Compound, Space group, Case, Functional, Remark, Result, measured
In2AlBi3, Cm, -, DFT-LDA, -, volume 27 Å³/atom, -
MnSe, Cmc21, -, GAM, -, net magnetization 0.0 μB per atom, -
In2N5Sc3, R3m, -, MACE-MPA-0 (machine-learned potential), -, E_form -1.0 eV atom⁻¹, -
CuNiSi2Ta, I-4m2, -, r²SCAN, -, theoretical density 9.228 g cm⁻³; mean nearest-neighbour (NN) spacing 2.372 Å; lattice parameter along the a axis 3.551 Å; cell length c 10.25 Å; mean distance between the tantalum site and the 16 closest atoms 2.937 Å, -
HgCdZn6Se8, P-42m, -, r²SCAN, -, electron effective mass m* 0.11 mₑ, -
A15 AuTa3, -, "(001) biaxial strain, ε = +0.5%", HSE, -, density of states N(E) averaged over approximately EF ± 0.2 eV 1.082 states/eV per atom; E_strained − E_unstrained 1.207 meV/atom; ⟨σ∥⟩ (tension positive) 2.293 GPa, -
C2HfNb2Ta, P3m1, in the TiTaNb2C2 lattice, GGA-PBEsol, -, ρλ product along [001] 17.69 10⁻¹⁶ Ω m², -
C4Ti2V3, C2/m, -, PET-OMAD-S (machine-learned potential), without LO-TO splitting, maximum zone-center phonon frequency (no LO-TO splitting) 736 cm⁻¹, -
L12 FeNi3, Pm-3m, -, HSE, -, density of states N(E) averaged over approximately EF ± 0.2 eV 0.171 states/eV per atom; spin polarization near EF 29.39 %; largest on-site spin moment 3.569 μB, "ordered moment = 2.97 μB (for Fe, neutron diffraction)"
AuZr7, P4/mmm, -, PET-OMAD-S (machine-learned potential), doubtful: it relaxed to a cell whose proportions differ from the given one's by over 8%; without LO-TO splitting, maximum zone-center phonon frequency (no LO-TO splitting) 185 cm⁻¹, -
HfN3NbZr, P-6m2, -, HSE, -, density of states N(E) averaged over approximately EF ± 0.4 eV 0.297 states/eV per atom, -
MoPdTa2, P4/mmm, -, HSE, -, volume 17 Å³/atom, -